crystal, symmetry, system, method, remark, result, measured
AuInSe2, "R3m, #160", -, r2SCAN, -, mean atomic volume 22.8 Å³/atom, -
Ga3Ge4InO14, "R-3m, #166", -, r2SCAN+D3(BJ), -, ⟨ε∞⟩ 4.367; static refractive index n(0) averaged over directions 2.090, -
BaCd2Cs2Se4, "C2/m, #12", "uniaxial [100] strain of +3.6%, laterally clamped", HSE06, -, calculated Eg^dir 2.355 eV, -
CuInSe2, P-4m2, -3% biaxial strain in the (001) plane, PET-OMAD-S+D3(BJ) (machine-learned potential), -, mean atomic volume 22.9 Å³/atom, unstrained CuInSe2 (I-42d): volume 24.24 Å³/atom (diffraction)
Sb2TeZn, "R3m, #160", -, HSE06+D3(BJ), -, E_f -0.14 eV per atom, -
AuInTe4, C2/m, +3% biaxial strain in the (001) plane, r2SCAN, doubtful: the cell's symmetry or starting geometry may have kept it from a lower structure, mean atomic volume 29.8 Å³/atom, -
Fe3GaZn2, P6/mmm, -, HSE06, not the ground state, mean atomic volume 16.4 Å³/atom, -
Ge3MoSiW, "Cm, #8", +1% strain applied along the [100] axis, r2SCAN, -, calculated bandgap energy 0.00 eV, -